Calculated properties

AgTiF6 [P-1] was studied in r2SCAN, where its atomic volume equals 13.7 Å^3/atom. Experimentally, AgTiF6 (P-1) has a volume of 14.10 Å³/atom (diffraction).
Within LAK, AlCu3Ti [Cmcm] is found to have a DOS within ~0.2 eV of E_F of 0.408 states/eV per atom.
Cd3Sn2S3Se2 [Imm2] was studied in HSE12, where its calculated lowest direct band-gap energy E_dir equals 1.673 eV.
Within r2SCAN, CoNaRb2H6 [P-3m1] is found to have a modulus of rigidity (Hill average) of 9.55 GPa, a VRH-averaged elastic modulus E of 23.45 GPa, an elastic tensor component C11 of 32.70 GPa, an elastic tensor component C12 of 10.10 GPa and an elastic tensor component C13 of -1.76 GPa.